First-principles data

At the WC level, the (010) surface of Ge2BiSbTe5 (Cm) (12.1 Å film) shows an electron affinity (EA) of 3.88 eV. At the DFT-PBE level, Hf2TeSe3 (P-3m1) (remark: doubtful: it includes the strain energy of another functional's geometry) shows an E_f of -1.19 eV/atom. According to DFT-r2SCAN, a neutral O_i center in ZrMoSe4 (P-6m2) (24-site supercell) has a density of electronic states g(E) within roughly 0.4 eV on either side of the Fermi level of 0.102 states/eV per atom. According to DFT (LDA), a 2D sheet of SnGeSb4Te8 (C2/m) (thickness of 2 layers) has an electron affinity (EA) of 4.48 eV. At the DFT (LDA) level, the (100) surface of stishovite (SiO2) (P42/mnm) (16.9 Å film) shows an electron affinity (EA) of 4.30 eV. As measured, SiO2 (phase not stated) has an electron affinity of 0.9 eV. At the DFT-PBEsol level, Nb2AsP (100) (Imm2) (thickness t = 8.4 Å) shows an electron work function of 4.65 eV. At the EAM (force field) level, CuAl2-type Ta2Ni shows a volume per atom of 15.4 A^3/atom. As measured, it has a volume of 15.69 Å³/atom (diffraction). At the PET-MAD-S 1.6 (machine-learned potential) level, a neutral S_W center in WTaS3Se (P3m1) (relative to the pure elements, supercell of 24 atoms) (remark: doubtful: it includes the strain energy of another functional's geometry) shows a ΔEf of 5.74 eV. At the DFT-r2SCAN level, a neutral C-on-Si antisite in TiSi2C3 (I-4m2) (54-atom cell, from the pure elements) shows a ΔEf of 4.45 eV. According to DFT-PBEsol, MnSiSb2 (11-20) (P3m1) (thickness t = 6.0 Å) has an E_surf of 0.41 J m-2. At the r²SCAN+D3(BJ)-ATM level, a neutral F interstitial in Ga2ScN3 (P63mc) (48-atom cell) (remark: doubtful: the moment doesn't fit the electron count, so bands are partly filled on this k-mesh) shows a net spin magnetization integrated over the cell of 0.623 μB and a max. atomic spin moment ms of 0.056 μB. At the DFT-PBEsol level, a neutral B_i center in Nb2CN (R-3m) (28-site supercell) shows a maximum displacement of a host atom from its unrelaxed position of 0.633 Å. At the HSE06@PBE level, HPbOBr (100) (Pnma) (thickness t = 7.3 Å) shows an E_vac − E_VBM of 7.24 eV. According to DFT-PBEsol, AlBN2 (P3m1) has a unit-cell parameter a of 2.851 Å, a unit-cell edge length c of 4.665 Å, a crystallographic density Dx of 3.327 g/cm3, a mean nearest-neighbour (NN) spacing of 1.641 Å and a mean Al–neighbor distance (4 nearest neighbors) of 1.823 Å. According to DFT-r2SCAN, a 2D sheet of 1T-TiSe2 (thickness of 3 layers) has a density of electronic states g(E) within roughly 0.2 eV on either side of the Fermi level of 0.229 states/eV per atom. According to PET-OMat-S (machine-learned potential), CrMn2GaN (Pmm2) has an E_f of -0.33 eV/atom. According to HSE06@PBE, the (100) surface of Ga6P3Sb2As (C2) (18.4 Å film) has an E_vac − E_VBM of 5.18 eV. At the DFT-r2SCAN level, α-rhombohedral B shows a theoretical minimum direct band gap of 2.032 eV. Experiment gives B (amorphous) a smallest direct gap of 1.38 eV (film, from spectral dependence of imaginary permittivity, optical constants). At the rVV10 level, SnO (Pmn21) shows a theoretical band-gap energy of 1.43 eV. Experiment gives SnO (P4/nmm) a band gap of 0.7 eV (indirect, approximate). At the DFT-PBEsol level, Re3As2S3 (P-62m) shows a density of electronic states g(E) within roughly 0.4 eV on either side of the Fermi level of 0.635 states/eV per atom. At the LAK level, an O_N center (next to 1 Ga and 3 In) in InGaN2 (P3m1) (+0.75% biaxial strain in the (0001) plane (indexed on the ordered cell), 1 in 18) (remark: doubtful: it includes the strain energy of another functional's geometry) shows a substitution energy E_sub of -2.10 eV. According to LDA (VWN), HfTaSe4 (P2/m) has a density of electronic states g(E) within roughly 0.2 eV on either side of the Fermi level of 0.357 states/eV per atom. According to PET-OMat-S (machine-learned potential), a neutral Sb vacancy in La2Sb (I4/mmm) (30-atom cell, Sb-rich) has a ΔEf of 4.05 eV. According to DFT-PBEsol, SnScInSe4 (F222) has a volume per atom of 25.2 A^3/atom.